First-principles data

hybrid DFT (HSE06) gives thallium bismuth diselenide in R-3m a theoretical VBM–CBM gap of 0.60 eV.
r2SCAN+rVV10 predicts that MgTi2B2O2 in R-3m has a magnetic moment of 0.00 Bohr magnetons per atom.
DFT (r2SCAN) predicts that Cs2SrO2 in Ibam has a crystal density of 4.75 g cm⁻³, a signed distance to the hull of all other phases (positive above) of 95 meV/atom and a cohesive energy per atom of 3.53 eV atom⁻¹.
hybrid DFT (HSE06) predicts that KNaAu2H6 in P4/nmm has a theoretical VBM–CBM gap of 1.56 eV.
r2SCAN+rVV10 gives Ba2MgP2 in Ibam an atomic volume of 29.7 Å³/atom.
r2SCAN+rVV10 gives Cs2AgPSe4 in C2 a magnetic moment of 0.00 Bohr magnetons per atom.
hybrid DFT (HSE06) predicts that octalithium plumbate in R-3 has a magnetic moment of 0.00 Bohr magnetons per atom.
DFT-PBE gives AuBe12 in I4/mmm a crystal density of 4.42 g cm⁻³, a signed distance to the hull of all other phases (positive above) of 114 meV/atom, a cohesive energy per atom of 3.61 eV atom⁻¹ and a density of states at the Fermi level of 0.24 per eV per atom.
hybrid DFT (HSE06) gives tetragonal SiS2 in I-42d an atomic volume of 22.6 Å³/atom. In the lab, it shows a volume of 21.34 Å³/atom (diffraction).
PET-MAD, harmonic, on a structure that the potential relaxed and DFT didn't predicts that Th2RuN3 in Immm (element: N) has a frequency of the softest zone-centre optic mode with a machine-learning interatomic potential (negative when imaginary) of 93 1/cm, a highest Γ-point phonon frequency without LO-TO splitting (machine-learning potential) of 761 1/cm, a phonon ω_min over cell-doubling q (ML potential, < 0 if imaginary) of 58 1/cm, a largest imaginary phonon frequency from a machine-learning potential (given as negative, 0 if none) of 0 1/cm, a MLIP maximum phonon frequency of 881 1/cm and a mean phonon frequency ⟨ω⟩ (MLIP) of 275 1/cm.
HSE06+D3 gives chalcopyrite silver gallium ditelluride a ΔHf of -0.31 eV atom⁻¹. In experiments on it, the formation enthalpy is -140.2 kJ/mol.
rev-vdW-DF2 gives KSr3F6 in R-3m a crystal density of 3.42 g cm⁻³, a signed distance to the hull of all other phases (positive above) of 66 meV/atom and a density of states at the Fermi level of 0.07 per eV per atom.
r2SCAN+rVV10 predicts that EuYbSnCl6 in P-6 has a ΔHf of -2.21 eV atom⁻¹.
G0W0@r2SCAN (with r2SCAN's spin-orbit coupling added) predicts that Ba2Se3S in Fmm2 has a theoretical Eg^dir (G0W0+SOC) of 3.04 eV and a smallest vertical gap minus band gap by single-shot GW including spin-orbit effects of 0.61 eV.
DFT (r2SCAN) gives LiTi4Si4 in Immm a magnetic moment of 0.00 Bohr magnetons per atom.
r2SCAN+rVV10 gives K2BC3N3 in Fdd2 an atomic volume of 17.3 Å³/atom.
r2SCAN+rVV10, from the optical spectrum gives RbHfS2 in P63/mmc a ħω_p (Drude) of 3.89 eV.
DFT (r2SCAN) predicts that rhenium triboride in P-6m2 has a theoretical VBM–CBM gap of 0.00 eV.
DFT (r2SCAN) predicts that B3AsSe6 in Pa-3 has an atomic volume of 29.2 Å³/atom.
r2SCAN+D4 gives yttrium(III) iodide in R-3 a theoretical VBM–CBM gap of 3.23 eV.
r2SCAN+rVV10 predicts that LiMnSb in P4/nmm has a CBM effective mass of 1.48 m_e.
DFT (r2SCAN) gives TiV2Re in Fm-3m a ΔHf of -0.25 eV atom⁻¹.
hybrid DFT (HSE06) gives ThTiGeO6 in Cm a theoretical direct band gap of 5.09 eV.
DFT (r2SCAN) predicts that Ba4ZnTiTa2O12 in P4/mmm has a ΔHf of -3.17 eV atom⁻¹.